formula  space group  case  experiment  functional  result
PbCl2-type CaCl2  -  -  CaCl2 (Pnnm): band gap 10.5 eV (single crystal, XPS and quantum yield)  hybrid DFT (HSE06)  calculated band gap 6.56 eV
Sc2ZrAs2Se2  C2/m, no. 12  -  -  r2SCAN+rVV10  calculated band gap 0.00 eV
CaRhIn2  Cmcm, no. 63  -  -  DFT (r2SCAN)  density 6.96 g/cm³; energy above competing phases -34 meV/atom; cohesive energy 3.71 eV/atom; states at Fermi level 0.46 per eV per atom
MgRu2O6  P4_2/mnm, no. 136  -  -  DFT (r2SCAN)  calculated band gap 0.23 eV
TaMo2O6  Pc, no. 7  -  -  r2SCAN+U  largest atomic moment 1.69 μB; magnetisation 0.00 T; lead of parallel spins over the best other order -9.6 meV per magnetic atom
K2OsBr6  I4/mmm, no. 139  -  -  DFT (r2SCAN)  energy of formation -1.06 eV per atom
Np2Ir2Si  I4/mmm, no. 139  -  -  DFT (r2SCAN)  volume 19.8 Å³ per atom
Na2PtH4  P4/mmm, no. 123  -  -  r2SCANh  net moment 0.00 μB per atom
V3WB4  Pmm2, no. 25  -  -  DFT (PBE)  net moment 0.00 μB per atom
CuGaF6  P21/c  -  -  DFT (PBE)  volume 12.3 Å³ per atom
Ni4PdPt  P4/mmm, no. 123  -  -  DFT (r2SCAN)  net moment 0.62 μB per atom
Li3BeO(PO4)  Pna21  -  -  DFT (r2SCAN)  electronic permittivity by r2SCAN 2.58
Mo3Si4O8S6  P-62m  -  -  r2SCAN+rVV10  energy of formation -2.13 eV per atom
VMn2H2  P-3m1, no. 164  double counting: fixed, kelvin: 600  -  PBEsol+DMFT at 600 K with a fixed double counting  magnetic ions' share of the states at the poorer edge of the gap by DMFT, taken as 0 if there is no gap or a wide band sets it 0.0 %
Li2NiF5  P-1, no. 2  -  -  r2SCAN+U  largest atomic moment 0.89 μB; magnetisation 0.00 T; lead of parallel spins over the best other order -70 meV per magnetic atom
RhCu2  P-3m1  -  -  anisotropic Eliashberg theory in PBEsol  superconducting temperature by anisotropic Eliashberg theory 0.1 K
claudetite II (As2O3)  P21/c  -  volume 15.41 Å³/atom (diffraction)  r2SCAN+D4  volume 16.8 Å³ per atom
KNaCoN  Pmmm, no. 47  -  -  DFT (r2SCAN)  net moment 0.00 μB per atom
Rb2Sn2O3  R-3m, no. 166  -  -  an optimally tuned hybrid (PBE-based, with a spin-orbit correction)  calculated excess of the least direct gap over the band gap, by the optimally tuned hybrid 0.00 eV
BaCu2GeO4  I222, no. 23  -  -  hybrid DFT (HSE06)  calculated band gap 1.78 eV
Sr3AlSb3  Pnma, no. 62  -  Sr3AlSb3 (orthorhombic, Cmce): density 4.58 g/cm³ (calculated from the unit cell, X-ray diffraction)  r2SCAN+rVV10  density 4.67 g/cm³; energy above competing phases 12 meV/atom; cohesive energy 3.63 eV/atom
ReO3  Fd-3m, no. 227  -  ReO3 (Pm-3m): volume 13.02 Å³/atom (diffraction)  DFT (PBE)  volume 16.8 Å³ per atom
GeAs  Cm, no. 8  -  -  r2SCAN+D4  volume 24.3 Å³ per atom
CdAs2  I4_122, no. 98  -  -  hybrid DFT (HSE06)  bulk modulus in HSE06 43 GPa; shear modulus in HSE06 22 GPa; Young's modulus in HSE06 57 GPa
Tl2GeTe4  I222, no. 23  -  -  r2SCAN+rVV10  volume 35.0 Å³ per atom
Tl2HfCl6  Fm-3m  -  -  DFT (r2SCAN)  electronic permittivity by r2SCAN 3.69
KPbNbTcO6  P4mm, no. 99  -  -  DFT (r2SCAN)  density 6.95 g/cm³; energy above competing phases -8 meV/atom; cohesive energy 5.49 eV/atom
Rb2FeF6  I4/mmm  -  -  r2SCAN+U  volume 17.0 Å³ per atom
Li3Mo4O8  C2, no. 5  -  -  r2SCAN+U  energy of formation -2.00 eV per atom
As2OI4  P-1  -  -  r2SCAN+D4  net moment 0.00 μB per atom
monoclinic As2Se3  P2_1/c, no. 14  -  -  diffusion Monte Carlo on cohesion (with LDA's fixed nodes, against r2SCAN)  correction by diffusion Monte Carlo to the cohesive energy 0.00 eV per atom
full-Heusler Co2TiGe  -  -  saturation moment per atom 0.4975 μB (polycrystal, 2 K, SQUID-VSM saturation magnetization)  DFT (r2SCAN)  largest atomic moment 1.20 μB; magnetisation 0.48 T; size of the spin polarisation at Fermi level 100 %; lead of parallel spins over the best other order 140.1 meV per magnetic atom